Simulation summary

Within Tersoff (force field), GeSi5 (P3m1) (at a pressure of 1 GPa) (remark: without LO-TO splitting) is found to have a top optical phonon of 532 cm⁻¹.
Within PBEsol, Mn2PtRu (F-43m) (remark: not the ground state; doubtful) is found to have an energy of formation of 0.29 eV per atom.
Within PBEsol, TaTi (R-3m) is found to have an energy of formation of 0.15 eV per atom.
GaAlO3 (R3c) was studied in LDA, where its volume equals 8.9 Å³ per atom.
SnGeS3Se (P1) (-1.5% biaxial strain in the (001) plane) was studied in r2SCAN, where its energy relative to the unstrained cell equals 0.430 meV/atom and its mean in-plane stress, positive in tension equals -0.167 GPa.
As measured, GaN (P63mc) has a volume of 11.52 Å³/atom (diffraction). zinc-blende GaN (F-43m) was studied in GFN1-xTB (tight binding), where its volume equals 12.9 Å³ per atom.
TiMg2SiO6 (R3) (at a pressure of 9 GPa) was studied in PBE (remark: without LO-TO splitting), where its top optical phonon equals 743 cm⁻¹.
Within GFN1-xTB (tight binding), ordered W0.875Mo0.125 (C2/m) (under uniaxial strain of -1.6% in the [010] direction) is found to have an energy relative to the unstrained cell of 5.039 meV/atom and a uniaxial stress, positive in tension of -5.548 GPa.
Within LAK, Sn2Cu2La (P4/nmm) (under uniaxial strain of +4.5% in the [001] direction) (remark: doubtful: the k-mesh, or the interpolation on it, may be too coarse) is found to have a density of states within about 0.2 eV of the Fermi level of 0.341 states/eV per atom.
Within rev-vdW-DF2, β-cristobalite SiO2 (Fd-3m) (at a pressure of 4.5 GPa) (remark: doubtful) is found to have a hole mass (harmonic mean over directions) of 1.502 m_e.
Within PBE, MoNiSi (F-43m) is found to have a density of states within about 0.2 eV of the Fermi level of 0.980 states/eV per atom, a mean Fermi velocity of 2.078 10⁵ m/s, a spin polarisation near the Fermi level of 22.08 % and a largest spin moment on one atom of 0.967 μB.
TiIn2MnO6 (P-6m2) (same cell size and shape as CoIn2TiO6) was studied in LDA, where its net moment equals 0.35 μB per atom.
Within PBE, TiZrMn2O6 (R3) is found to have a calculated smallest direct gap of 1.370 eV.
Within HSE06@PBE, alpha-CdSO4 (biaxially strained by +1% in the (100) plane) is found to have a calculated smallest direct gap of 5.053 eV.
Sr2ZrHfO6 (P4/mmm) was studied in r2SCAN, where its calculated smallest direct gap equals 4.092 eV.
Within MACE-MPA-0 (machine-learned potential), ZnTe (P6_3mc) (under uniaxial strain of -0.75% in the [11-20] direction) is found to have an energy relative to the unstrained cell of 0.301 meV/atom and a uniaxial stress, positive in tension of -0.433 GPa.
Na3SI (Pm-3m) was studied in PBE, where its calculated smallest direct gap equals 2.492 eV.
FeNiB2 (Amm2) was studied in PBE, where its longest distance from Fe to its first shell of neighbours equals 2.154 Å.
Hf3SnPb2O9 (P-3m1) was studied in PBEsol, where its lowest optical phonon at the zone centre (negative if imaginary) equals -144.2 cm⁻¹.
Within SevenNet-l3i5 (machine-learned potential), BiHgO2 (P6_3/mmc) is found to have an elastic constant C44 of 7.95 GPa.
Within GLLB-SC, PtHfS2Se2 (P3m1) is found to have a calculated band gap of 1.14 eV.
alpha-Mg3Sb2 (biaxially strained by -2% in the (10-10) plane) was studied in PW91, where its lowest optical phonon at the zone centre (negative if imaginary) equals 76.32 cm⁻¹.
ordered SnS0.25Se0.75 (Pm) was studied in vdW-DF-cx (remark: doubtful), where its hole mass (harmonic mean over directions) equals 0.335 m_e.
CdSiO3 (R32) (same cell size and shape as ZnSiO3) was studied in PBE, where its mean electron mass equals 0.36 electron masses.